Simulation summary

## cubic Cu6In2N (Fm-3m)
HSE06 hybrid DFT results
remark: doubtful
electronic DOS in a window of about ±0.2 eV centered on the Fermi energy: 0.363 states/eV per atom

## chalcopyrite-type ZnSnSb2, biaxial ε∥ = +1.5%, (110) plane
PBEsol+D3 results
lowest zone-center optical phonon frequency (negative if imaginary): 40.99 1/cm

## rhombohedral InAl3AsBi3 (R3m)
r2SCAN meta-GGA results
volume per atom: 31.2 A^3/atom

## B19 TiAu, biaxial ε∥ = +1.5%, (001) plane
GGA-PBEsol results
average Fermi velocity: 3.065 10⁵ m/s
spin polarisation near the Fermi level: 11.37 %
maximum site-projected spin moment: 0.485 μB
energy relative to the unstrained structure: 5.511 meV per atom
⟨σ∥⟩ (tension positive): 3.297 GPa
observed: TiAu (Pmma): ordered moment 0.15 μB (for Ti, at 2 K, by neutron diffraction, on a polycrystal)

## orthorhombic V2TiWS8 (Pmm2)
r2SCAN meta-GGA results
remark: doubtful: it includes the strain energy of another functional's geometry
formation energy from the elements: -1.07 eV atom⁻¹

## monoclinic LaTaO4 (C2/c)
r2SCAN meta-GGA results
lowest zone-center optical phonon frequency (negative if imaginary): 99.23 1/cm
directionally averaged lattice thermal conductivity κL at 300 K: 3.818 W m⁻¹ K⁻¹
isotopically pure lattice thermal conductivity κ_pure at 300 K, averaged over x, y and z: 3.820 W m⁻¹ K⁻¹

## GeSi7 (P-43m)
GFN1-xTB (tight binding) results
calculated min. direct gap: 0.233 eV

## orthorhombic Rb2NaLiZn2Se4 (C222)
r2SCAN meta-GGA results
remark: doubtful
reciprocal of the direction-averaged inverse hole effective mass: 1.197 m_e